We ran LDA+U on FeCsF₆ (R3̄m) (lattice fixed to that of CsOsF₆) and found that its net moment is 0.38 μB per atom.
We ran r2SCAN+rVV10 on MnAu₂GeS₄ (I4̄) and found that its net moment is 0.00 μB per atom.
We ran DFT-r2SCAN on FeRh2Sn (I4/mmm) and found that its net moment is 1.03 μB per atom. As measured, it has a saturation moment per atom of 0.925 μB.
When NiCoO₃ (R3̄) is calculated with DFT-PBEsol, the net moment is 0.20 μB per atom.
We ran DFT-PBEsol on Mn₂ZrO₆ (P3̄1m) (under 2.5 GPa) (remark: not the ground state) and found that its net moment is 0.67 μB per atom.
When CoMgO₂ (P4/mmm) is calculated with SOGGA (remark: not the ground state), the net moment is 0.56 μB per atom.
When MoCdF₆ (R3̄) is calculated with BEEF-vdW, the net moment is 0.25 μB per atom.
When MnNbPt2 (P4/mmm) is calculated with DFT-HSE06, the net moment is 0.55 μB per atom.
We ran WC on Fe₂GdSi₂ (I4/mmm) and found that its net moment is 1.41 μB per atom.
When In₂Mg₆Eu (P4/mmm) is calculated with PBEsol+U, the net moment is 0.79 μB per atom.
We ran optB86b-vdW on Heusler SnCo₂Sc and found that its net moment is 0.26 μB per atom. Experimentally, it has a saturation moment per atom of 0.255 μB (at 4.2 or 5 K).
We ran DFT-PBEsol on AlCoIrTi (F4̄3m) (under 4 GPa) and found that its net moment is 0.25 μB per atom.
When AgCo₃La₂Si₄ (C222) is calculated with AM05, the net moment is 0.23 μB per atom.
When Mn₆CoMg₃O₁₆ (P3m1) is calculated with DFT-r2SCAN (remark: not the ground state), the net moment is 0.81 μB per atom.
We ran DFT-HSE06 on NiMg₃O₄ (Pm3̄m) (uniaxial strain ∥ [110]: +3%) and found that its net moment is 0.00 μB per atom.
When Fe5Ni (P4/mmm) is calculated with DFT (LDA) (remark: not the ground state), the net moment is 2.14 μB per atom.
We ran DFT (LDA) on Ir₂RuVO₈ (Immm) and found that its net moment is 0.05 μB per atom.
When Cu₄Ti₃ (I4/mmm) (uniaxial strain ∥ [001]: +0.5%) is calculated with HISS, the net moment is 0.09 μB per atom.
We ran rSCAN on NiGe₂ (Fm3̄m) (lattice fixed to that of NiSi₂) and found that its net moment is 0.00 μB per atom.
We ran r2SCANh on TiSrF₅ (C2/c) (under 1.5 GPa) and found that its net moment is 0.14 μB per atom.
When V₂CuO₆ (P1̄) is calculated with PBEsol+SOC, the net moment is 0.11 μB per atom.
When pyrochlore Lu2V2O7 (Fd-3m) (at 12 GPa) is calculated with DFT-HSE06, the net moment is 0.18 μB per atom. In experiments on Lu2V2O7 (Fd-3m), the net moment is 0.176 μB/atom (at 5 K, by magnetisation measurements, on a polycrystal).
We ran PBEsol+SOC on Fe₂CrI₆ (C2/m) and found that its net moment is 1.24 μB per atom.
When Zn₂MnBa₂As₂O₂ (I4/mmm) ((001)-plane biaxial strain: -1%) is calculated with DFT-PBEsol, the net moment is 0.49 μB per atom.
When MoCrLa₂O₈ (C2) (+3% strain along the [001] axis, no transverse cell relaxation) is calculated with DFT-PBEsol, the net moment is 0.17 μB per atom.
We ran DFT-r2SCAN on stannite SnCoAg₂S₄ ((100)-plane biaxial strain: +0.8%) and found that its net moment is 0.00 μB per atom.
When wolframite-type MoNiO₄ is calculated with SCAN+rVV10 (remark: not the ground state), the net moment is 0.33 μB per atom.
We ran DFT-r2SCAN on ErBa₂PO₆ (Fm3̄m) and found that its net moment is 0.30 μB per atom.
When VZrS₄ (Cm) is calculated with r2SCAN+D3(BJ), the net moment is 0.19 μB per atom.
We ran DFT-HSE06 on V₂CaO₅ (Pmmn) and found that its net moment is 0.00 μB per atom.
When α-FeBiO₃ ((101̄0)-plane biaxial strain: +2%) is calculated with DFT-HSE06, the net moment is 0.00 μB per atom. Experiment gives FeBiO3 (perovskite) a saturation moment per atom of 0.01 μB (in a saturating field, 5 K, weak ferromagnetism of canted antiferromagnet, epitaxial film, SQUID magnetometry).
When CrSe2 (P-3m1) is calculated with DFT-HSE06, the net moment is 0.80 μB per atom.